First-principles data

1. Sc$_{3}$AlN$_{4}$ (Pm-3m, #221), neutral vacant Sc site (Va$_{Sc}$), vs. pure elements, 32 atoms/cell: MACE-MPA-0 (machine-learned potential) E$_{f}$ 8.41 eV
2. ScGaAl2P4 (P4/mmm), (110) surface, 10.3 Å film: r²SCAN+rVV10 electron work function 4.77 eV
3. CaSn$_{3}$S$_{4}$ (Pm-3m, #221): PBEsol E$_{f}$ -0.91 eV atom⁻¹
4. (11-20)-oriented wurtzite ZnTe surface, film thickness 8.7 Å: LDA IP 5.61 eV; vs experiment: ZnTe (phase not stated): ionisation energy 5.76 eV (photothreshold)
5. Si$_{2}$SnGe (P4/mmm, #123): PBEsol density of electronic states g(E) within roughly 0.4 eV on either side of the Fermi level 0.557 states/eV per atom
6. MgSn3O4 (I4mm): MACE-MPA-0+D3(BJ) (machine-learned potential) (remark: without LO-TO splitting) top zone-centre optical mode 534 1/cm
7. W$_{4}$S$_{3}$O$_{5}$ (Cm, #8), two-dimensional (2D) nanosheet, 2-layer: r²SCAN+rVV10 CBM effective mass 0.37 m₀
8. CaNi2As2 (I4/mmm): PBE cell parameter a 4.102 Å, c-axis lattice parameter 10.01 Å, mass density 6.060 g/cm3, average nearest-neighbor distance 2.531 Å, minimum atomic pair distance r$_{min}$ 2.367 Å; vs experiment: a = 4.053, c = 9.9 Å
9. (11-20)-oriented BaSrO$_{2}$ surface (R-3m, #166), film thickness 5.7 Å: PBE theoretical energy gap 0.92 eV
10. α-BeBr$_{2}$, neutral F interstitial (F$_{i}$), supercell size: 30 atoms: r²SCAN net magnetic moment of the simulation cell (spin only) 1 Bohr magnetons, maximum atom-resolved spin moment 0.139 Bohr magnetons
11. Mn$_{2}$AlSb (P2$_{1}$, #4): r²SCAN theoretical energy gap 0.00 eV
12. Na$_{4}$MnNiCl$_{8}$ (P2/m, #10): PBE mean separation ⟨d⟩ between manganese and its 6 closest neighbors 2.558 Å, mean separation ⟨d⟩ between nickel and its 6 closest neighbors 2.460 Å
13. SnPbTe$_{2}$ (P4/mmm, #123): PBE cell volume per atom 34.2 Å^3/atom
14. GaAlSbP (P3m1, #156): LDA theoretical energy gap 0.00 eV
15. Pt2GeSi, (001) film, about 11 Å thick (on the ordered crystal's own axes), with Sn for the outermost Si: vdW-DF-C09 electron work function 4.28 eV
16. LaCu$_{2}$In (Fm-3m, #225), neutral In-on-La antisite defect (In$_{La}$), supercell size: 32 atoms: PBEsol density of electronic states g(E) within roughly 0.4 eV on either side of the Fermi level 0.450 states/eV per atom
17. (100)-oriented Hf$_{3}$ZrTi$_{2}$N$_{6}$ surface (C2/m, #12), film thickness 14.1 Å: PBEsol surface energy 3.01 J/m²
18. W$_{2}$ZrMoSe$_{8}$, two-dimensional (2D) nanosheet: r²SCAN+rVV10 theoretical energy gap 0.00 eV
19. NbW$_{3}$S$_{8}$ (Pmm2, #25), neutral vacant W site (Va$_{W}$) (site 1 of 3), supercell size: 24 atoms: PBE+D3(BJ) density of electronic states g(E) within roughly 0.4 eV on either side of the Fermi level 0.550 states/eV per atom
20. L12 Au$_{3}$Ag: r²SCAN cell volume per atom 17.4 Å^3/atom
21. TaNbC2 (P4/mmm), (110) surface, 6.6 Å film: PBEsol electron work function 3.52 eV
22. CdBrI (P3m1, #156): PBE+D3(BJ) cell parameter a 4.137 Å, c-axis lattice parameter 6.509 Å, mass density 5.495 g/cm3, average nearest-neighbor distance 2.883 Å, mean interlayer distance 6.509 Å
23. CuZnS2 (P3m1), (11-20) surface, 9.4 Å film: PBE average nearest-neighbor distance 2.250 Å, height difference between the highest and lowest nuclei in the film 8.004 Å, minimum atomic pair distance r$_{min}$ 2.162 Å
24. InSbTe$_{3}$ (R3m, #160), two-dimensional (2D) nanosheet, 2-layer: PBE+D3(BJ) (remark: doubtful) electron work function 5.10 eV